compound & symmetry & case & theory & volume [Å³ per atom] & expt. \\
\hline
hcp metallic rhodium & P6₃/mmc, no. 194 & at 4 GPa & PBEsol & 13.4 & Rh (Fm-3m) at ambient pressure: volume 13.75 Å³/atom (diffraction) \\